First-principles data

Pd$_{2}$Se$_{3}$ (space group Pmmn), (001)-oriented surface; r²SCAN; adsorption energy of C by r2SCAN 4.978 eV; adsorption energy of CH3 by r2SCAN 1.61 eV; adsorption energy of C less that of CH3 by r2SCAN 3.37 eV
Ba2CuO2Br (space group R-3m); r²SCAN; electronic permittivity by r2SCAN 3.61
monoclinic Cu2SiS3 (space group Cc); HSE; calculated least direct gap 2.52 eV; density 3.90 g/cm³; energy above competing phases -28 meV/atom [lab value: band gap 2.56 eV (powder), density 3.63 g/cm³ (low-temperature)]
Zr$_{3}$O (space group R32); r²SCAN; formation energy -1.52 eV/atom
Cu₂ErGe₂ (space group I4/mmm); r²SCAN; formation energy -0.53 eV/atom
Ba$_{2}$Mg$_{3}$F$_{10}$ (space group C2/m); a hybrid's calculation of manganese's light (HSE06 ΔSCF on r²SCAN+U's structure, scaled to measurement); energy of Mn²⁺'s emission 1.994 eV
LiHgI$_{3}$ (space group Cmc2$_{1}$), (010)-oriented surface; r²SCAN+rVV10; surface energy 0.10 J/m2
Ba2TiO4 (space group I4/mmm); r²SCAN; shear modulus 58 GPa; Young's modulus 148 GPa
InRe$_{4}$C$_{14}$O$_{14}$I$_{3}$ (space group P$\bar{1}$), (01$\bar{1}$)-oriented surface; r²SCAN+rVV10 (remark: perhaps lowered by a distortion); surface energy 0.07 J/m2
hexagonal Mn$_{3}$Ge (space group P6$_{3}$/mmc); r²SCAN; energy of the cheapest swap of two unlike atoms 1.20 eV
Mg2V2O7 (space group P-1); r²SCAN; density 3.28 g/cm³; energy above competing phases 9 meV/atom; cohesive energy 5.74 eV/atom [lab value: density 3.26 g/cm³ (triclinic, calculated from unit cell, X-ray)]
BaMg2Ga2N4 (space group Cm); r²SCAN+rVV10; density 5.31 g/cm³; energy above competing phases -25 meV/atom; cohesive energy 4.31 eV/atom